InFeO3 [Cmcm] was studied in PBE+U, where its net magnetization equals 0.00 Bohr magnetons per atom. alpha-VSO₅ (alternating spin-up and spin-down (100) planes) was studied in B3LYP, where its net magnetization equals 0.00 Bohr magnetons per atom. Within r2SCAN, Ag2MnInF7 [Imma] is found to have a net magnetization of 0.00 Bohr magnetons per atom. Within PBE+rVV10L, PtCoFe₂ [Pmm2, orthorhombic] ((001) in-plane biaxial strain of +1.6%) is found to have a net magnetization of 1.96 Bohr magnetons per atom. PtFeO₃ [Cmcm, orthorhombic] (under 4 GPa) was studied in PBE, where its net magnetization equals 0.80 Bohr magnetons per atom. ZnMnS₂ [Cm, monoclinic] ((010) in-plane biaxial strain of +1.5%) was studied in mBJ, where its net magnetization equals 0.00 Bohr magnetons per atom. AlZnCuMn [P4mm, tetragonal] (under 8 GPa) was studied in WC, where its net magnetization equals 0.56 Bohr magnetons per atom. In the lab, unstrained NdSb (Fm-3m) shows a saturation moment per atom of 1.405 μB (single crystal, in a saturating field, 1.8 K, high-field magnetization). neodymium antimonide [I4/mmm, tetragonal] (shear strain of +1.5% between the [100] and [001] directions) was studied in PBEsol, where its net magnetization equals 0.00 Bohr magnetons per atom. CoTiHfSi₂ [I-4m2, tetragonal] was studied in PW91, where its net magnetization equals 0.24 Bohr magnetons per atom. Within r2SCAN, Li3CoB3O7 [P-1] is found to have a net magnetization of 0.00 Bohr magnetons per atom. VTiO₄ [P-42₁m, tetragonal] ((100) in-plane biaxial strain of +3%) was studied in PBEsol, where its net magnetization equals 0.17 Bohr magnetons per atom. Within r2SCAN, double perovskite RuNiY₂O₆ is found to have a net magnetization of 0.00 Bohr magnetons per atom. Within PBEsol, Sr2MnCoO6 [P4/mmm] (-3% uniaxial strain along [110], other dimensions held) is found to have a net magnetization of 0.51 Bohr magnetons per atom. Within PBE, Gd₃CSb [Pm-3m, cubic] (shear strain of +6.75% between the [110] and [001] directions) is found to have a net magnetization of 4.30 Bohr magnetons per atom. In the lab, unstrained Fe0.5Ni0.5 (alloy, Fm-3m) shows a saturation moment per atom of 1.56 μB (single crystal, 300 K, disordered, volume magnetization). Within r2SCAN, tetrataenite (FeNi) (shear strain of +5.4% between the [110] and [001] directions) is found to have a net magnetization of 1.75 Bohr magnetons per atom. MnMo [Cmmm, orthorhombic] (+1% [100] uniaxial strain, lateral dimensions fixed) was studied in LDA, where its net magnetization equals 0.64 Bohr magnetons per atom. Mo3Fe3Sn2 [R-3m] was studied in PBEsol, where its net magnetization equals 0.65 Bohr magnetons per atom. Within PW91, MnLaPS [P4/nmm, tetragonal] (under 4 GPa) is found to have a net magnetization of 0.42 Bohr magnetons per atom. Mn₂SrSb₂O₇ [R32, rhombohedral] was studied in r2SCAN, where its net magnetization equals 0.67 Bohr magnetons per atom. AgAuNi₂ [Pmm2, orthorhombic] was studied in r2SCAN, where its net magnetization equals 0.25 Bohr magnetons per atom. Within r2SCAN, Mn₅CaSr₄O₁₅ [P2/m, monoclinic] is found to have a net magnetization of 0.13 Bohr magnetons per atom. ReVS₂Se₂ [P3m1, trigonal] (at the lattice parameters of MoReS₂Se₂) was studied in PBE+D3(BJ), where its net magnetization equals 0.10 Bohr magnetons per atom. Experimentally, unstrained Fe2O3 (γ, spinel, Fd-3m) has a saturation moment per atom of 0.46 μB. Within PBEsol, ferric oxide [R-3c, rhombohedral] ((10-10) in-plane biaxial strain of +1%) is found to have a net magnetization of 0.40 Bohr magnetons per atom. Within optB86b-vdW, manganese aluminum [Pm-3m, cubic] (at the lattice parameters of MnFe) is found to have a net magnetization of 0.85 Bohr magnetons per atom. Within HSE06, FeCs₃F₆ [Fm-3m, cubic] is found to have a net magnetization of 0.50 Bohr magnetons per atom. Within PBE, CuMnTe₂ [P-3m1, trigonal] (at the lattice parameters of MnFeTe₂) is found to have a net magnetization of 0.81 Bohr magnetons per atom. Within LAK, Mn2AlAs [P21] is found to have a net magnetization of 1.28 Bohr magnetons per atom. Within r2SCAN, Mn₄FeCdO₈ [F-43m, cubic] is found to have a net magnetization of 0.86 Bohr magnetons per atom. AlRuMnTa [F-43m, cubic] ((001) in-plane biaxial strain of -0.5%) was studied in vdW-DF-cx, where its net magnetization equals 0.23 Bohr magnetons per atom. Within PBE+U, CrNa₄KO₄ [Pmn2₁, orthorhombic] is found to have a net magnetization of 0.30 Bohr magnetons per atom. Within PBE, CoCu [P-6m2] is found to have a net magnetization of 0.83 Bohr magnetons per atom. MnCaSSe [Cm, monoclinic] (uniaxial strain ∥ [100]: -1.6%) was studied in PBEsol, where its net magnetization equals 0.00 Bohr magnetons per atom.